Relaxed structures from a DFT study of Mn on Nb's site in LiNbO3 (R3c)

They can include metastable forms and reference structures, such as a clean host or a free molecule. Learned potentials proposed many of the starting structures, and made any amorphous part.

A periodic cell (Li38MnNb37O114, charge +2), relaxed in r2SCAN:
190
Lattice="7.7065 10.3818 4.6279 12.8441 -1.4831 -4.6279 -5.1376 11.8649 -4.6279" pbc="T T T"
Li 7.706 10.381 -9.184
O 8.34 9.02 -7.605
O 6.214 10.517 -7.604
O 8.567 11.607 -7.602
Li 5.122 8.93 -6.991
Li 10.258 8.868 -6.992
Li 7.741 13.35 -6.991
Nb 10.278 5.926 -6.245
Nb 2.562 10.381 -6.245
Mn 7.705 10.388 -6.224
Nb 10.277 14.836 -6.244
O 6.905 9.153 -5.494
O 9.173 10.309 -5.492
O 7.037 11.695 -5.488
O 12.151 3.025 -5.357
O 9.291 4.583 -5.354
O 6.834 5.758 -5.352
O 4.524 7.519 -5.365
O 9.59 7.527 -5.397
O 11.777 9.058 -5.365
O -0.888 10.211 -5.357
O 4.292 10.179 -5.397
O 1.892 11.908 -5.356
O 12.148 11.939 -5.352
O 4.137 13.45 -5.352
O 9.236 13.44 -5.398
O 6.817 14.572 -5.364
O 11.935 14.654 -5.355
O 11.855 17.91 -5.357
O 11.945 5.767 -5.347
O 1.59 9.018 -5.347
O 9.583 16.361 -5.347
Li 10.273 2.961 -4.621
Li 2.561 7.396 -4.631
Li 7.773 7.358 -4.581
Li 12.864 7.419 -4.632
Li 5.052 11.837 -4.58
Li -0.004 11.87 -4.622
Li 10.293 11.953 -4.581
Li 7.693 16.331 -4.631
Li 12.85 16.316 -4.621
Nb 10.315 -0.03 -3.9
Nb 7.698 4.433 -3.912
Nb 12.82 4.444 -3.906
Nb 10.323 8.814 -3.911
Nb 0.006 8.92 -3.906
Nb 5.04 8.899 -3.911
Nb -2.616 13.327 -3.9
Nb 12.861 13.349 -3.913
Nb 2.557 13.362 -3.913
Nb 7.753 13.432 -3.91
Nb 10.29 17.78 -3.906
Nb 15.419 17.849 -3.898
O 3.246 6.013 -3.055
O 8.394 5.986 -3.055
O 6.144 7.571 -3.112
O 8.574 8.735 -3.141
O 13.719 8.704 -3.055
O 10.922 10.435 -3.112
O 5.846 10.454 -3.141
O 3.557 11.984 -3.057
O 8.697 11.957 -3.141
O 6.051 13.142 -3.11
O 11.168 13.175 -3.056
O 6.152 16.429 -3.055
O 8.625 -0.196 -3.038
O 5.807 1.537 -3.048
O 10.986 1.513 -3.023
O 3.557 3.09 -3.039
O 8.711 3.068 -3.039
O 13.825 3.089 -3.045
O 6.034 4.267 -3.037
O 11.156 4.256 -3.025
O 13.515 5.987 -3.031
O 0.996 7.548 -3.032
O 11.238 7.495 -3.009
O -1.67 8.73 -3.045
O 3.441 8.767 -3.009
O 16.095 10.434 -3.038
O 0.676 10.456 -3.025
O -1.615 11.976 -3.024
O 13.837 11.992 -3.038
O 0.869 13.168 -3.039
O 16.315 13.159 -3.049
O -1.916 14.873 -3.037
O 3.245 14.885 -3.038
O 8.44 14.884 -3.009
O 13.538 14.909 -3.039
O 0.996 16.448 -3.049
O 11.286 16.433 -3.025
O 16.408 16.466 -3.038
O 3.465 17.62 -3.039
O 8.607 17.61 -3.031
O 13.747 17.656 -3.024
O 10.963 19.328 -3.044
Li 7.706 10.381 -2.359
Li 7.699 1.466 -2.312
Li -0.009 5.931 -2.304
Li 5.136 5.94 -2.323
Li 10.258 5.894 -2.266
Li 15.419 5.926 -2.304
Li 2.544 10.417 -2.266
Li 12.839 10.377 -2.322
Li -0.011 14.845 -2.312
Li 5.143 14.829 -2.322
Li 10.318 14.835 -2.266
Li 15.431 14.833 -2.312
Li 7.709 19.289 -2.304
Nb 10.25 2.943 -1.607
Nb -0.017 2.962 -1.608
Nb 5.118 2.952 -1.594
Nb 2.54 7.384 -1.579
Nb 7.702 7.423 -1.627
Nb 12.885 7.406 -1.579
Nb 17.994 7.402 -1.608
Nb -0.008 11.897 -1.608
Nb 5.146 11.864 -1.627
Nb 10.27 11.857 -1.628
Nb 15.434 11.854 -1.594
Nb 2.566 16.338 -1.593
Nb 12.877 16.304 -1.608
Nb 7.694 16.353 -1.578
Nb 5.142 20.779 -1.608
O 6.7 6.071 -0.755
O 7.02 8.964 -0.763
O 9.277 10.497 -0.763
O 6.821 11.686 -0.762
O 11.943 11.667 -0.756
O 4.475 13.408 -0.755
O 1.875 0.065 -0.726
O 4.129 1.603 -0.705
O 1.644 2.769 -0.697
O 6.808 2.775 -0.729
O 4.448 4.503 -0.726
O 9.607 4.487 -0.72
O 1.566 6.03 -0.714
O 11.856 6.057 -0.721
O 4.237 7.24 -0.736
O 9.374 7.232 -0.744
O 14.545 7.241 -0.714
O 12.162 8.949 -0.736
O 17.33 8.939 -0.698
O 1.886 8.95 -0.721
O 4.144 10.513 -0.744
O 14.427 10.5 -0.725
O 19.556 10.491 -0.726
O 1.65 11.683 -0.72
O 17.098 11.675 -0.705
O 9.601 13.402 -0.744
O 14.743 13.408 -0.729
O 1.567 14.962 -0.729
O 6.72 14.957 -0.735
O 11.861 14.977 -0.719
O 4.244 16.143 -0.726
O 9.377 16.139 -0.721
O 1.891 17.868 -0.707
O 7.008 17.875 -0.713
O 4.144 19.436 -0.699
O 1.687 20.59 -0.726
Li 2.558 4.425 0.02
Li 7.702 4.455 0.005
Li 5.138 8.903 0.003
Li 10.271 8.897 0.003
Li 15.439 8.903 0.019
Li 2.575 13.349 0.005
Li 7.71 13.345 0.003
Li 12.841 13.342 0.005
Li 5.121 17.818 0.019
Nb 5.132 5.932 0.698
Nb 10.281 5.936 0.714
Nb 2.568 10.373 0.714
Nb 7.706 10.381 0.694
Nb 12.844 10.377 0.699
Nb 5.14 14.834 0.699
Nb 10.267 14.835 0.714
O 3.454 5.74 1.592
O 5.819 7.47 1.58
O 10.957 7.471 1.594
O 3.56 9.021 1.593
O 8.707 9.024 1.572
O 13.851 9.021 1.591
O 6.03 10.193 1.572
O 11.17 10.203 1.58
O 8.381 11.927 1.572
O 6.128 13.471 1.579
O 8.6 14.653 1.594
O 5.813 16.384 1.592
Li 7.712 7.424 2.324
Li 5.142 11.855 2.323
Li 10.264 11.865 2.323

A periodic cell (Li38MnNb37O114, atomic moments summing to 2 μB), relaxed in r2SCAN:
190
Lattice="7.7065 10.3818 4.6279 12.8441 -1.4831 -4.6279 -5.1376 11.8649 -4.6279" pbc="T T T"
Li 7.71 10.384 -9.139
O 8.319 8.987 -7.574
O 6.194 10.54 -7.579
O 8.609 11.623 -7.575
Li 5.198 8.929 -6.921
Li 10.224 8.91 -6.933
Li 7.717 13.289 -6.928
Nb 10.279 5.923 -6.24
Nb 2.562 10.383 -6.236
Mn 7.702 10.387 -6.22
Nb 10.282 14.836 -6.238
O 12.163 3.022 -5.361
O 9.29 4.566 -5.361
O 6.826 5.758 -5.362
O 11.956 5.756 -5.361
O 4.497 7.49 -5.37
O 9.594 7.471 -5.369
O 1.573 9.014 -5.363
O 11.806 9.046 -5.372
O 6.779 9.135 -5.369
O -0.895 10.204 -5.359
O 4.235 10.208 -5.357
O 9.224 10.215 -5.38
O 7.064 11.785 -5.384
O 1.878 11.918 -5.361
O 12.151 11.929 -5.364
O 4.143 13.456 -5.363
O 9.282 13.471 -5.368
O 6.81 14.604 -5.371
O 11.951 14.66 -5.359
O 9.59 16.375 -5.361
O 11.854 17.919 -5.359
Li 7.717 7.453 -4.658
Li 10.244 11.867 -4.657
Li 10.277 2.956 -4.615
Li 2.59 7.42 -4.625
Li 12.834 7.43 -4.627
Li 5.147 11.837 -4.646
Li -0.009 11.869 -4.614
Li 7.702 16.296 -4.626
Li 12.854 16.318 -4.614
Nb 10.312 -0.038 -3.884
Nb 7.705 4.449 -3.921
Nb 12.846 4.446 -3.92
Nb 0 8.901 -3.918
Nb 5.164 8.919 -3.945
Nb 10.256 8.883 -3.936
Nb -2.616 13.335 -3.882
Nb 2.568 13.349 -3.92
Nb 7.715 13.336 -3.943
Nb 12.846 13.345 -3.92
Nb 10.282 17.796 -3.915
Nb 15.424 17.845 -3.882
O 3.256 5.99 -3.051
O 6.15 7.54 -3.074
O 8.584 8.721 -3.051
O 13.73 8.716 -3.052
O 10.94 10.445 -3.085
O 8.7 11.96 -3.073
O 6.029 13.15 -3.079
O 11.165 13.169 -3.05
O 6.136 16.429 -3.051
O 8.611 -0.192 -3.04
O 5.816 1.535 -3.046
O 10.967 1.533 -3.044
O 3.561 3.085 -3.043
O 8.702 3.081 -3.045
O 13.832 3.082 -3.043
O 6.033 4.268 -3.048
O 11.171 4.267 -3.042
O 8.396 5.986 -3.044
O 13.522 5.993 -3.044
O 1.001 7.54 -3.046
O 11.247 7.542 -3.044
O -1.677 8.727 -3.045
O 3.493 8.726 -3.049
O 0.685 10.437 -3.04
O 16.097 10.436 -3.04
O 5.83 10.452 -3.043
O -1.584 11.979 -3.045
O 3.559 11.985 -3.044
O 13.836 11.985 -3.047
O 0.887 13.169 -3.045
O 16.311 13.164 -3.044
O -1.896 14.884 -3.04
O 3.251 14.886 -3.047
O 8.389 14.858 -3.045
O 13.532 14.889 -3.044
O 0.993 16.441 -3.043
O 11.268 16.431 -3.041
O 16.408 16.449 -3.039
O 3.464 17.617 -3.04
O 8.6 17.606 -3.045
O 13.734 17.621 -3.047
O 10.97 19.331 -3.039
Li 7.706 1.474 -2.31
Li 0.007 5.931 -2.304
Li 5.144 5.936 -2.314
Li 10.276 5.926 -2.301
Li 15.413 5.935 -2.302
Li 2.574 10.379 -2.306
Li 7.706 10.379 -2.322
Li 12.836 10.38 -2.317
Li -0.004 14.835 -2.309
Li 5.14 14.824 -2.315
Li 10.278 14.827 -2.304
Li 15.42 14.832 -2.309
Li 7.705 19.275 -2.304
Nb -0.007 2.957 -1.602
Nb 5.129 2.954 -1.595
Nb 10.264 2.956 -1.616
Nb 2.576 7.417 -1.611
Nb 7.703 7.415 -1.614
Nb 12.85 7.415 -1.603
Nb 17.995 7.41 -1.601
Nb -0.004 11.876 -1.613
Nb 5.141 11.866 -1.613
Nb 10.273 11.858 -1.621
Nb 15.427 11.86 -1.594
Nb 2.564 16.327 -1.593
Nb 7.703 16.316 -1.604
Nb 12.856 16.31 -1.611
Nb 5.135 20.776 -1.601
O 1.875 0.057 -0.708
O 4.136 1.607 -0.718
O 1.657 2.772 -0.7
O 6.815 2.785 -0.733
O 4.455 4.508 -0.73
O 9.6 4.498 -0.727
O 1.584 6.056 -0.731
O 6.711 6.053 -0.737
O 11.853 6.052 -0.731
O 4.252 7.243 -0.732
O 9.38 7.232 -0.733
O 14.52 7.243 -0.726
O 17.323 8.945 -0.7
O 1.888 8.956 -0.733
O 7.023 8.955 -0.731
O 12.152 8.955 -0.736
O 4.145 10.509 -0.732
O 9.281 10.499 -0.736
O 14.418 10.499 -0.73
O 19.566 10.492 -0.709
O 1.665 11.683 -0.726
O 6.815 11.689 -0.73
O 11.948 11.678 -0.743
O 17.091 11.674 -0.714
O 4.459 13.411 -0.739
O 9.594 13.4 -0.74
O 14.733 13.406 -0.733
O 6.717 14.944 -0.734
O 1.573 14.952 -0.732
O 11.854 14.957 -0.73
O 4.247 16.136 -0.727
O 9.382 16.135 -0.733
O 7.017 17.85 -0.729
O 1.895 17.861 -0.717
O 4.141 19.428 -0.699
O 1.681 20.596 -0.707
Li 2.57 4.441 0.011
Li 7.707 4.447 0.011
Li 5.139 8.904 0.013
Li 10.271 8.895 0.012
Li 15.424 8.904 0.014
Li 2.569 13.348 0.01
Li 7.712 13.345 0.013
Li 12.845 13.345 0.008
Li 5.128 17.803 0.014
Nb 5.139 5.934 0.706
Nb 10.275 5.932 0.709
Nb 2.569 10.38 0.708
Nb 7.707 10.38 0.705
Nb 12.841 10.379 0.705
Nb 5.139 14.827 0.705
Nb 10.276 14.828 0.706
O 3.46 5.756 1.58
O 5.828 7.473 1.59
O 10.952 7.469 1.593
O 3.563 9.025 1.593
O 8.699 9.019 1.588
O 13.835 9.013 1.577
O 6.033 10.202 1.588
O 11.163 10.204 1.588
O 8.391 11.919 1.588
O 6.13 13.462 1.589
O 8.604 14.644 1.59
O 5.826 16.371 1.58
Li 7.713 7.414 2.342
Li 5.137 11.86 2.342
Li 10.275 11.868 2.342

A periodic cell (Li38MnNb37O114, charge -2, atomic moments summing to 3.9 μB), relaxed in r2SCAN:
190
Lattice="7.7065 10.3818 4.6279 12.8441 -1.4831 -4.6279 -5.1376 11.8649 -4.6279" pbc="T T T"
Li 7.748 10.395 -9.145
O 8.635 11.742 -7.72
O 8.363 8.968 -7.623
O 6.18 10.549 -7.562
Li 5.213 8.909 -6.878
Li 10.221 8.965 -6.913
Li 7.703 13.276 -6.907
Mn 7.72 10.38 -6.305
Nb 10.271 5.932 -6.242
Nb 2.572 10.375 -6.233
Nb 10.286 14.831 -6.24
O 12.162 3.02 -5.374
O 9.278 4.556 -5.374
O 6.798 5.745 -5.37
O 11.945 5.761 -5.371
O 4.405 7.431 -5.353
O 1.567 9.015 -5.372
O 11.84 9.031 -5.373
O -0.894 10.202 -5.374
O 1.881 11.931 -5.375
O 12.163 11.919 -5.376
O 4.158 13.479 -5.374
O 6.811 14.672 -5.367
O 11.969 14.663 -5.368
O 9.598 16.384 -5.378
O 11.858 17.924 -5.368
O 9.581 7.44 -5.339
O 6.619 8.948 -5.319
O 4.21 10.211 -5.32
O 9.317 10.166 -5.347
O 7.091 11.942 -5.347
O 9.322 13.49 -5.336
Li 7.682 7.431 -4.655
Li 5.191 11.846 -4.68
Li 10.236 11.832 -4.682
Li 10.281 2.962 -4.619
Li 2.571 7.428 -4.6
Li 12.811 7.435 -4.615
Li -0.002 11.861 -4.622
Li 7.717 16.289 -4.615
Li 12.851 16.318 -4.612
Nb 12.887 4.457 -3.953
Nb 5.265 8.891 -3.982
Nb 10.198 8.973 -3.98
Nb 7.661 13.242 -3.984
Nb 10.315 -0.028 -3.882
Nb 7.707 4.455 -3.934
Nb -0.017 8.86 -3.943
Nb 2.584 13.345 -3.935
Nb 12.837 13.338 -3.928
Nb -2.568 13.371 -3.913
Nb 10.257 17.815 -3.94
Nb 15.42 17.828 -3.886
O 5.836 1.542 -3.059
O 10.962 1.553 -3.057
O 3.569 3.075 -3.059
O 8.698 3.09 -3.062
O 13.851 3.09 -3.053
O 6.03 4.273 -3.06
O 11.188 4.275 -3.068
O 13.529 6.004 -3.058
O 0.975 7.518 -3.054
O 11.27 7.583 -3.063
O -1.695 8.719 -3.057
O 3.445 8.658 -3.055
O 0.675 10.416 -3.06
O 10.957 10.458 -3.053
O -1.561 11.986 -3.055
O 13.835 11.981 -3.054
O 0.904 13.172 -3.062
O -1.85 14.923 -3.058
O 3.255 14.889 -3.055
O 8.349 14.895 -3.064
O 13.524 14.877 -3.059
O 11.254 16.438 -3.066
O 16.4 16.426 -3.05
O 8.593 17.627 -3.059
O 10.967 19.343 -3.052
O 8.611 -0.182 -3.045
O 3.254 5.949 -3.024
O 8.395 5.981 -3.04
O 6.124 7.493 -2.99
O 8.581 8.715 -3.017
O 13.743 8.743 -3.043
O 5.818 10.439 -3.009
O 16.104 10.443 -3.048
O 3.55 11.982 -3.038
O 8.702 11.983 -3.015
O 6.006 13.167 -3.035
O 11.168 13.175 -3.041
O 16.302 13.171 -3.045
O 0.993 16.43 -3.041
O 6.104 16.44 -3.042
O 3.456 17.622 -3.045
O 13.725 17.61 -3.049
Li 7.721 1.483 -2.315
Li 0.015 5.929 -2.304
Li 5.138 5.919 -2.291
Li 15.403 5.95 -2.305
Li 10.289 5.961 -2.345
Li 2.582 10.347 -2.346
Li 7.702 10.381 -2.307
Li 12.835 10.39 -2.312
Li 0.012 14.827 -2.309
Li 5.132 14.822 -2.305
Li 10.238 14.824 -2.345
Li 15.4 14.83 -2.311
Li 7.702 19.266 -2.303
Nb 0.01 2.961 -1.607
Nb 5.147 2.966 -1.617
Nb 10.292 2.99 -1.626
Nb 7.696 7.405 -1.601
Nb 12.796 7.426 -1.642
Nb 17.995 7.417 -1.604
Nb 2.614 7.476 -1.65
Nb -0.001 11.853 -1.633
Nb 5.134 11.861 -1.609
Nb 10.278 11.861 -1.61
Nb 15.427 11.86 -1.604
Nb 2.564 16.321 -1.603
Nb 7.725 16.252 -1.649
Nb 12.815 16.311 -1.615
Nb 5.135 20.768 -1.608
O 4.169 1.599 -0.763
O 1.7 2.808 -0.763
O 1.569 6.079 -0.751
O 7.036 17.834 -0.752
O 1.899 0.064 -0.737
O 6.825 2.798 -0.744
O 4.467 4.512 -0.735
O 9.583 4.517 -0.742
O 6.729 6.035 -0.708
O 11.845 6.05 -0.74
O 4.255 7.237 -0.714
O 9.384 7.241 -0.733
O 14.497 7.241 -0.75
O 7.02 8.949 -0.711
O 1.877 8.967 -0.724
O 12.152 8.967 -0.732
O 17.32 8.956 -0.706
O 4.143 10.496 -0.728
O 9.285 10.498 -0.721
O 14.422 10.497 -0.737
O 19.571 10.499 -0.716
O 1.676 11.687 -0.739
O 6.81 11.686 -0.718
O 11.959 11.69 -0.736
O 17.09 11.683 -0.728
O 4.443 13.402 -0.725
O 9.581 13.394 -0.734
O 14.723 13.398 -0.74
O 1.583 14.945 -0.738
O 6.706 14.937 -0.727
O 11.842 14.926 -0.746
O 4.245 16.131 -0.733
O 9.388 16.126 -0.735
O 1.886 17.855 -0.734
O 4.14 19.41 -0.721
O 1.683 20.597 -0.714
Li 7.711 4.441 0.018
Li 2.58 4.48 -0.016
Li 5.136 8.902 0.015
Li 10.274 8.898 0.006
Li 15.411 8.901 0.003
Li 2.563 13.347 0.008
Li 7.705 13.342 0.008
Li 12.847 13.346 0.002
Li 5.141 17.785 -0.009
Nb 5.142 5.934 0.71
Nb 10.269 5.935 0.698
Nb 2.564 10.388 0.698
Nb 7.707 10.378 0.71
Nb 12.847 10.382 0.701
Nb 5.137 14.822 0.705
Nb 10.277 14.822 0.699
O 3.468 5.781 1.575
O 5.835 7.476 1.592
O 10.956 7.477 1.575
O 3.566 9.032 1.587
O 8.693 9.011 1.585
O 13.828 9.016 1.57
O 6.029 10.213 1.589
O 11.167 10.208 1.577
O 8.398 11.916 1.584
O 6.125 13.459 1.588
O 8.591 14.64 1.567
O 5.827 16.359 1.574
Li 7.712 7.408 2.344
Li 5.136 11.868 2.346
Li 10.29 11.868 2.326

A periodic cell (Li38MnNb37O114, charge -4, atomic moments summing to 3.9 μB), relaxed in r2SCAN:
190
Lattice="7.7065 10.3818 4.6279 12.8441 -1.4831 -4.6279 -5.1376 11.8649 -4.6279" pbc="T T T"
Li 7.711 10.376 -9.124
O 8.422 8.914 -7.7
O 6.09 10.493 -7.705
O 8.619 11.72 -7.703
Li 5.221 8.902 -6.918
Li 10.235 8.952 -6.917
Li 7.679 13.263 -6.911
Nb 10.266 5.937 -6.253
Nb 2.572 10.381 -6.258
Mn 7.711 10.373 -6.285
Nb 10.271 14.82 -6.256
O 12.169 3.008 -5.373
O 9.278 4.548 -5.369
O 6.796 5.749 -5.376
O 11.941 5.73 -5.362
O 4.401 7.438 -5.358
O 1.577 9.019 -5.377
O 11.911 8.984 -5.358
O -0.914 10.182 -5.354
O 1.878 11.926 -5.374
O 12.174 11.899 -5.378
O 4.153 13.482 -5.377
O 11.966 14.64 -5.371
O 9.601 16.368 -5.377
O 11.857 17.923 -5.384
O 9.59 7.433 -5.329
O 6.621 8.935 -5.33
O 4.214 10.22 -5.335
O 9.504 10.155 -5.327
O 7.006 12.036 -5.332
O 9.317 13.479 -5.325
O 6.802 14.711 -5.337
Li 7.69 7.425 -4.664
Li 10.277 11.835 -4.664
Li 5.164 11.873 -4.67
Li 10.289 2.962 -4.615
Li 2.576 7.435 -4.605
Li 12.822 7.398 -4.605
Li -0.008 11.849 -4.624
Li 7.729 16.295 -4.604
Li 12.843 16.318 -4.625
Nb 12.898 4.452 -3.966
Nb -0.015 8.862 -3.969
Nb 5.266 8.903 -3.997
Nb 10.212 9.002 -3.993
Nb 7.659 13.234 -4.008
Nb 10.257 17.827 -3.965
Nb 10.287 -0.021 -3.907
Nb 7.709 4.449 -3.948
Nb -2.587 13.343 -3.91
Nb 2.582 13.339 -3.947
Nb 12.842 13.343 -3.946
Nb 15.439 17.807 -3.914
O 8.58 -0.166 -3.059
O 5.844 1.545 -3.052
O 3.567 3.07 -3.061
O 8.689 3.088 -3.06
O 13.849 3.065 -3.051
O 6.026 4.271 -3.065
O 11.193 4.262 -3.062
O 8.396 5.981 -3.052
O 13.554 5.98 -3.057
O 0.98 7.514 -3.056
O 11.322 7.544 -3.065
O 3.449 8.664 -3.068
O 0.685 10.419 -3.076
O 16.108 10.442 -3.059
O -1.56 11.973 -3.052
O 3.553 11.977 -3.052
O 13.839 11.974 -3.065
O 0.905 13.17 -3.068
O 16.294 13.18 -3.061
O -1.86 14.895 -3.057
O 3.264 14.882 -3.061
O 8.358 14.924 -3.06
O 13.531 14.872 -3.065
O 0.992 16.416 -3.06
O 11.255 16.442 -3.077
O 3.451 17.615 -3.066
O 8.596 17.637 -3.064
O 13.725 17.595 -3.052
O 10.971 19.346 -3.058
O 10.961 1.551 -3.049
O 3.26 5.947 -3.033
O 6.12 7.502 -3
O -1.68 8.702 -3.039
O 8.589 8.715 -3.026
O 13.767 8.74 -3.035
O 5.827 10.442 -3.021
O 10.997 10.439 -2.998
O 8.704 11.96 -3.011
O 6.015 13.176 -2.988
O 11.182 13.169 -3.041
O 6.097 16.443 -3.033
O 16.404 16.396 -3.042
Li 10.297 5.955 -2.358
Li 2.591 10.347 -2.356
Li 10.247 14.825 -2.356
Li 7.724 1.489 -2.314
Li 0.02 5.926 -2.305
Li 5.143 5.92 -2.302
Li 15.412 5.944 -2.305
Li 7.709 10.375 -2.305
Li 12.853 10.387 -2.293
Li 0.007 14.813 -2.315
Li 5.136 14.823 -2.301
Li 15.401 14.828 -2.31
Li 7.698 19.267 -2.306
Nb 12.777 7.422 -1.664
Nb 2.612 7.47 -1.672
Nb 7.742 16.239 -1.664
Nb 0.016 2.951 -1.618
Nb 5.147 2.959 -1.62
Nb 10.306 2.991 -1.634
Nb 7.705 7.407 -1.621
Nb 17.995 7.437 -1.62
Nb 0.008 11.826 -1.634
Nb 5.144 11.876 -1.623
Nb 10.263 11.861 -1.637
Nb 15.422 11.86 -1.624
Nb 2.57 16.308 -1.622
Nb 12.82 16.33 -1.636
Nb 5.11 20.757 -1.624
O 4.166 1.596 -0.758
O 1.7 2.796 -0.753
O 9.577 4.525 -0.756
O 1.578 6.065 -0.754
O 14.508 7.222 -0.761
O 17.28 8.967 -0.754
O 1.698 11.687 -0.756
O 17.093 11.703 -0.76
O 1.59 14.932 -0.75
O 11.846 14.932 -0.757
O 1.873 17.832 -0.756
O 7.046 17.838 -0.758
O 1.886 0.059 -0.735
O 6.826 2.8 -0.746
O 4.46 4.506 -0.745
O 6.732 6.033 -0.726
O 11.851 6.038 -0.734
O 4.254 7.229 -0.725
O 9.389 7.247 -0.742
O 7.022 8.944 -0.721
O 1.876 8.957 -0.733
O 12.163 8.954 -0.719
O 4.147 10.49 -0.745
O 9.286 10.488 -0.702
O 14.424 10.5 -0.742
O 19.562 10.501 -0.734
O 6.799 11.682 -0.702
O 11.949 11.678 -0.703
O 4.433 13.402 -0.722
O 9.582 13.403 -0.74
O 14.718 13.397 -0.745
O 6.711 14.941 -0.725
O 4.253 16.13 -0.745
O 9.399 16.139 -0.733
O 4.142 19.361 -0.739
O 1.672 20.576 -0.721
Li 7.715 4.442 0.002
Li 2.583 4.464 -0.015
Li 5.142 8.901 0.004
Li 10.279 8.895 0.017
Li 15.392 8.894 -0.015
Li 2.564 13.34 0.002
Li 7.71 13.341 0.006
Li 12.843 13.343 -0.006
Li 5.156 17.775 -0.01
Nb 5.143 5.933 0.698
Nb 10.273 5.925 0.687
Nb 2.579 10.379 0.681
Nb 7.73 10.378 0.683
Nb 12.839 10.394 0.695
Nb 5.139 14.822 0.699
Nb 10.285 14.816 0.683
O 3.47 5.765 1.572
O 5.838 7.463 1.579
O 10.954 7.473 1.566
O 3.57 9.013 1.562
O 8.689 8.991 1.603
O 13.827 9.012 1.57
O 6.033 10.192 1.594
O 11.176 10.2 1.602
O 8.406 11.915 1.585
O 6.126 13.455 1.58
O 8.598 14.639 1.563
O 5.835 16.352 1.573
Li 7.708 7.396 2.341
Li 5.139 11.858 2.326
Li 10.29 11.861 2.334
